According to DFT-PBE, ordered PbSe0.5Te0.5 (Pm, No. 6) has a volume of 33 Å³ per atom.
At the PET-MAD-S 1.6 (machine-learned potential) level, silver indium ditelluride (AgInTe2) (I-42d, No. 122) shows a volume of 34 Å³ per atom. As measured, it has a volume of 33.02 Å³/atom (diffraction).